{"formula": "Cr2WNb", "sg": "Fm-3m", "xc": "HISS", "density of states within about 0.2 eV of the Fermi energy [states/eV per atom]": 0.587, "mean Fermi velocity ⟨vF⟩ [10⁵ m/s]": 5.320}
{"formula": "Zn3STe2", "sg": "P1", "xc": "HSE06", "crystallographic density Dx [g/cm3]": 5.754, "nearest-neighbor distance averaged over all atoms [angstrom]": 2.487, "lattice constant a [angstrom]": 4.180, "b [angstrom]": 7.119, "lattice parameter c [angstrom]": 10.23}
{"formula": "CmO2", "sg": "Fm-3m", "case": "-1.5% (111) biaxial strain", "xc": "PBEsol+SOC", "net magnetic moment μ [μB per atom]": 1.86}
{"formula": "TaSSe", "sg": "R3m", "xc": "optB88-vdW", "atomic volume [Å3/atom]": 21.3}
{"formula": "BaH4O2Br2", "sg": "C2/m", "xc": "HSE06", "calculated minimum direct band gap [eV]": 6.091}
{"formula": "W3Ta2", "sg": "R-3m", "case": "-4.5% uniaxial deformation along [0001]", "xc": "MACE-MPA-0 (machine-learned potential)", "E_strain [meV/atom]": 33.58, "σ_uniaxial (tensile > 0) [GPa]": -15.10}
{"formula": "orthorhombic iron tetraboride", "case": "+3% uniaxial deformation along [010]", "xc": "WC", "density of states within about 0.2 eV of the Fermi energy [states/eV per atom]": 0.340}
{"formula": "Ga2Hf5C3", "sg": "R-3m", "case": "+0.8% (10-10) biaxial strain", "xc": "r2SCAN", "atomic volume [Å3/atom]": 15.6}
{"formula": "Fe12Al3Ga", "sg": "Imm2", "case": "spins ferromagnetic", "xc": "PBEsol", "lattice constant a [angstrom]": 5.105, "b [angstrom]": 8.232, "lattice parameter c [angstrom]": 8.840, "crystallographic density Dx [g/cm3]": 7.339, "nearest-neighbor distance averaged over all atoms [angstrom]": 2.470}
{"formula": "Mn2CaP2", "sg": "P-3m1", "xc": "PBEsol", "calculated Eg [eV]": 0.00}
{"formula": "AuIF6", "sg": "Immm", "xc": "PBEsol", "remark": "doubtful", "CBM effective mass [m_0]": 0.55}
{"formula": "Pb3Nb2O8", "sg": "R-3m", "case": "on the lattice of Ba3Nb2O8", "xc": "PBEsol", "calculated minimum direct band gap [eV]": 3.200}
{"formula": "Sr2ScNbO6", "sg": "I4/m", "xc": "r2SCAN", "E_form [eV per atom]": -3.47}
{"formula": "NiCo3Nb2Si4", "sg": "P-4m2", "xc": "PET-OMat-S (machine-learned potential)", "remark": "without LO-TO splitting", "ω_max(Γ) [1/cm]": 528}
{"formula": "CrB-type vanadium monoboride", "case": "-0.75% uniaxial deformation along [100]", "xc": "SCAN+rVV10", "atomic volume [Å3/atom]": 8.9, "measured": "unstrained VB (Cmcm): volume 9.16 Å³/atom (295 K, diffraction)"}
{"formula": "VRb3Te4", "sg": "I-43m", "xc": "PET-OMAD-S (machine-learned potential)", "remark": "without LO-TO splitting", "ω_max(Γ) [1/cm]": 303}
{"formula": "Co2SrGeP", "sg": "Cm", "xc": "LDA", "net magnetic moment μ [μB per atom]": 0.00}
{"formula": "Os3O6Br5Cl", "sg": "Fmm2", "case": "+2% uniaxial deformation along [100]", "xc": "rev-vdW-DF2", "atomic volume [Å3/atom]": 20.7}
{"formula": "Al3HfC2N2", "sg": "C2/m", "xc": "PET-OMat-S (machine-learned potential)", "E_form [eV per atom]": -0.43}
{"formula": "Al2Ga3P4Sb", "sg": "Imm2", "case": "+4.5% biaxial strain in (001), no Poisson relaxation", "xc": "PBEsol", "CBM effective mass [m_0]": 0.09}
{"formula": "C2ClNO", "sg": "P-1", "xc": "rev-vdW-DF2", "remark": "doubtful", "hole effective mass (harmonic mean over directions) [m_0]": 4.228}
{"formula": "V2Mo2C3", "sg": "R3m", "xc": "SCAN+rVV10", "remark": "doubtful: it includes the strain energy of another functional's geometry", "E_form [eV per atom]": -0.31}
{"formula": "CsIrS2", "sg": "R3m", "xc": "HSE06", "E_form [eV per atom]": -0.80}
{"formula": "AgBiTe2", "sg": "R-3m", "case": "started as P-3m1", "xc": "PBEsol", "total energy with respect to the R3m structure [meV/atom]": -184.7}